Computed values

HSE06 gives NdPaO4 (P4/mmm) (remark: 4f levels left out) a calculated lowest direct bandgap of 4.05 eV.
HSE06 predicts that thallium magnesium chloride (TlMgCl3) (P63/mmc) has a calculated lowest direct bandgap of 5.53 eV and a calculated band gap with SOC of 5.17 eV.
HSE06 gives Hg2Nb2O6Se (C2) a calculated lowest direct bandgap of 3.20 eV and a calculated band gap with SOC of 3.03 eV.
r²SCAN+rVV10 predicts that RbNaSnF6 (Pbcn) has a calculated lowest direct bandgap of 6.31 eV.
HSE06 gives RbCuO (Cmcm) a calculated lowest direct bandgap of 2.37 eV.
HSE06 predicts that defect chalcopyrite cadmium indium telluride has a calculated lowest direct bandgap of 1.52 eV. When it is measured, the smallest direct gap is 1.25 eV.
HSE06 predicts that Au4P2S6 (C2/m) has a calculated lowest direct bandgap of 2.15 eV.
r²SCAN+rVV10 gives KN3 (Pnnm) a calculated lowest direct bandgap of 5.11 eV.
HSE06 predicts that rubidium iodate (RbIO3) (R3m) has a calculated lowest direct bandgap of 3.78 eV and a calculated band gap with SOC of 3.59 eV. As measured, it has an optical gap of 4.0 eV (at an unstated temperature).
HSE06 predicts that K2HfSe3 (C2/m) has a calculated lowest direct bandgap of 3.02 eV.
HSE06 gives Lu2ZnS4 (Fd-3m) a calculated lowest direct bandgap of 1.72 eV, a mass density of 5.67 g cm⁻³ and a decomposition energy (negative if stable) of 24 meV/atom. Experiment gives Lu2ZnS4 (olivine type, Pnma) a band gap of 3.7 eV.
HSE06 predicts that Cd2SnSe4 (I-4) has a calculated lowest direct bandgap of 1.71 eV and a mass density of 5.33 g cm⁻³.
HSE06 predicts that PbPtS (R3) has a calculated lowest direct bandgap of 0.69 eV and a mass density of 11.91 g cm⁻³.
HSE06 gives antimony telluroiodide (SbTeI) (C2/m) a calculated lowest direct bandgap of 1.54 eV.
HSE06 predicts that SrScSiH (P-6m2) has a calculated lowest direct bandgap of 0.84 eV, a mass density of 3.23 g cm⁻³ and a decomposition energy (negative if stable) of 168 meV/atom.
HSE06 gives Cs2GeCl4 (Pnma) a calculated lowest direct bandgap of 4.40 eV.